First-principles data

crystal & space group & system & functional & remark & result & measured \\
\hline
orthorhombic LaPrPt10 & Immm, no. 71 & - & LDA+U & - & density of states within about 0.4 eV of the Fermi level 0.674 states/eV per atom; spin polarisation near the Fermi level 0.65 %; largest spin moment on one atom 1.983 μB & - \\
orthorhombic BGa3In2P6 & Pmm2, no. 25 & - & GFN1-xTB (tight binding) & - & volume 22 Å³ per atom & - \\
Ag5Al & P4/mmm & +1.5% uniaxial strain along [100] & vdW-DF-C09 & - & volume 17 Å³ per atom & - \\
fluorite-type PtSn2 & - & - & DFT (PBEsol) & - & volume 22 Å³ per atom & volume 22.25 Å³/atom (diffraction) \\
trigonal ordered HgSe0.5Te0.5 & P3m1, no. 156 & in the Cd2SeTe lattice & r2SCAN meta-GGA & - & mean distance to the nearest neighbour 2.729 Å; mean distance from the Hg site to its 4 nearest neighbours 2.751 Å & - \\
orthorhombic ordered Ba0.5Ca0.5Au2Si2 & Cmmm, no. 65 & - & DFT (PBEsol) & - & longitudinal speed of sound in a polycrystal 4.073 km/s; transverse speed of sound in a polycrystal 2.101 km/s; elastic Debye temperature 259.7 K & - \\
SrSnO3 & Imma & - & DFT (PBEsol) & - & lowest optical phonon at the zone centre (negative if imaginary) 79.05 cm⁻¹; mean electronic relative permittivity 4.469; long-wavelength refractive index (mean over directions) 2.114 & - \\
trigonal ordered Ta0.5Nb1.5CP & P3m1, no. 156 & - & WC & - & computed band gap 0.0 eV & - \\
antifluorite K2Te & - & under uniaxial strain of +4.5% in the [001] direction, other dimensions fixed & WC & - & computed band gap 2.2 eV & - \\
InO4V-V & - & biaxially strained by -3% in the (001) plane & r2SCAN meta-GGA & without LO-TO splitting & top optical phonon 866 cm⁻¹ & unstrained InO4V (Cmcm): highest zone-centre phonon 918 cm⁻¹ (Raman) \\
monoclinic ordered Mg0.25Cd0.5Hg0.25S0.5Se0.5 & Pm, no. 6 & - & DFT (PBEsol) & - & transverse speed of sound in a polycrystal 1.716 km/s; elastic Debye temperature 194.5 K & - \\
rhombohedral In2N4ScY & R-3m, no. 166 & pressurized to 15 GPa & HSE06 hybrid DFT & - & computed smallest direct gap 3.539 eV & - \\
cubic F6PbTi & Fm-3m, no. 225 & - & HSEsol & - & volume 20 Å³ per atom & - \\
Na2PdS2 & Cmc21 & - & DFT (PBEsol) & without LO-TO splitting & top optical phonon 331 cm⁻¹ & - \\
monoclinic ordered Mg0.75Hg0.25Te & Pm, no. 6 & in the Cd3HgTe4 lattice & HSE06 hybrid DFT & - & computed band gap 1.8 eV & - \\
orthorhombic ordered Sc0.5In0.5N & Pmma, no. 51 & - & DFT (PBEsol) & - & lowest optical phonon at the zone centre (negative if imaginary) 63.73 cm⁻¹ & - \\
rhombohedral ordered AlP0.25As0.25Sb0.5 & R3m, no. 160 & sheared by +1.2% between the [1-100] and [11-20] axes & PET-MAD-S 1.6 (machine-learned potential) & without LO-TO splitting & top optical phonon 421 cm⁻¹ & - \\
tetragonal NdOSbTa & P4/nmm, no. 129 & - & PBEsol+U & - & density of states within about 0.2 eV of the Fermi level 0.549 states/eV per atom; spin polarisation near the Fermi level 5.47 %; largest spin moment on one atom 2.847 μB & - \\
FeC2N2S2 & C2/m & +1.5% uniaxial strain along [100], other dimensions held & r2SCAN+rVV10 & not the ground state & mean distance to the nearest neighbour 1.425 Å; shortest distance from S to its first shell of neighbours 1.645 Å; longest distance from S to its first shell of neighbours 1.645 Å & - \\
InB3As4 & P-4m2 & - & PET-MAD-S 1.6 (machine-learned potential) & - & energy of formation 0.0 eV per atom & - \\
tetragonal ordered CuIn0.5Al0.5Se2 & I-4, no. 82 & biaxially strained by -0.75% in the (001) plane & HSE06 hybrid DFT & - & strain normal to the (001) plane 0.905 % & - \\
AgTe2S & Cm & - & HISS & - & computed band gap 0.0 eV & - \\
rhombohedral ordered Sn0.4Ge0.6S0.2Se0.8 & R3m, no. 160 & - & DFT (PBEsol) & - & volume 23 Å³ per atom & - \\
orthorhombic AlCo6In2Zr3 & Immm, no. 71 & - & DFT (PBEsol) & - & bulk modulus 171 GPa & - \\
orthorhombic CdO4S & Cmcm, no. 63 & in the MgSO4 lattice & r2SCAN meta-GGA & - & mean distance to the nearest neighbour 1.571 Å; mean distance from the Cd site to its 6 nearest neighbours 2.182 Å & - \\
monoclinic AlGa2Te3 & C2/m, no. 12 & - & rVV10 & - & bulk modulus 25 GPa & - \\
orthorhombic AlAu2Y2 & Cmmm, no. 65 & - & rev-vdW-DF2 & - & density of states within about 0.2 eV of the Fermi level 0.640 states/eV per atom & - \\
triclinic As2S2Se2Sr & P1, no. 1 & - & r2SCAN meta-GGA & - & mean distance from Se to its nearest neighbour 2.400 Å & - \\
NaZr2BiTe2 & R-3m & - & MACE-MPA-0 (machine-learned potential) & - & energy of formation -0.7 eV per atom & - \\
monoclinic Lu4N2O3 & C2/m, no. 12 & - & DFT (PBEsol) & - & bulk modulus 134 GPa & - \\
AlB2-type B2Hf & - & - & r2SCAN meta-GGA & - & resistivity at 300 K 5 μΩ cm & resistivity 10 μΩ cm \\
orthorhombic Al2BiO8Sb & Cmmm, no. 65 & - & DFT-LDA & - & mean electron mass 0.22 electron masses & - \\